Calculated properties

GaAlP2 (space group P-4m2), +2.4% biaxial strain in the (110) plane by PET-OMAD-S (machine-learned potential) -> strain-induced change in total energy 8.327 meV/atom, ⟨σ∥⟩ (tension positive) 2.691 GPa
PtCu3 (space group Pm-3m), -0.75% biaxial strain in the (111) plane by DFT-PBEsol -> electronic density of states near the Fermi level (within about 0.2 eV) 0.471 states/eV per atom, Fermi-surface average of vF 5.139 10⁵ m/s, polarization-averaged intraband plasma energy 6.654 eV, ωp (basal plane) 6.748 eV, bare c-axis plasma frequency ωp,c 6.463 eV, direction-averaged ρλ 8.684 10⁻¹⁶ Ω m²
delafossite ScCuO2 (space group R-3m), +3% biaxial strain in the (10-10) plane by DFT-PBEsol -> lattice parameter along the a axis 3.175 Å, lattice parameter c 17.49 Å, theoretical density 4.467 g/cm3, mean NN distance 1.922 Å, distance from copper to the closest atom in its first coordination shell 1.860 Å, maximum first-shell bond length around copper 1.860 Å; vs expt.: unstrained ScCuO2 (3-layer polytype, R-3m): a = 3.22, c = 17.1 Å (powder)
MoZr3N4 (space group P-6m2) by DFT-r2SCAN (remark: without LO-TO splitting) -> top zone-centre optical mode 592 cm⁻¹